UOSeI (R3m) by r2SCAN+rVV10 -> volume 23.8 Å³ per atom
Fe2Ni5Rh (Pbam) by r²SCAN -> volume 11.4 Å³ per atom
NaPu3S4 (Cmmm) by r²SCAN -> volume 23.2 Å³ per atom
CoRh2Ir2 (Immm) by r²SCAN -> volume 13.4 Å³ per atom
AgNiS4 (P2/c) by r²SCAN -> volume 18.8 Å³ per atom
TaPd15Sn4 (P4/mmm) by r²SCAN -> volume 15.9 Å³ per atom
Sc4Pt2AgAu (R-3m) by r²SCAN -> volume 18.6 Å³ per atom
potassium gadolinium molybdate (KGdMo2O8) (P-1) by r²SCAN -> volume 14.4 Å³ per atom; vs measured: KGdMo2O8 (Pbcn): volume 15.51 Å³/atom (293 K, diffraction)
KCu4(PO4)3 (P-1) by r2SCAN+U -> volume 11.9 Å³ per atom; vs measured: volume 11.85 Å³/atom (diffraction)
K2Ac2RhO7 (R-3c) by r²SCAN -> volume 15.6 Å³ per atom
Tl3In4GaI8 (R-3m) by r2SCAN+rVV10 -> volume 40.5 Å³ per atom
AgAuZn5 (P4/mmm) by r²SCAN -> volume 16.1 Å³ per atom
TbCoSi (P4/nmm) by r²SCAN -> volume 17.6 Å³ per atom
K5H4Cl (R-3m) by r²SCAN -> volume 24.5 Å³ per atom
NaSnO(AsO4) (C2/c) by r²SCAN -> volume 12.8 Å³ per atom
Sc2RhZn (Pmma) by r²SCAN -> volume 17.5 Å³ per atom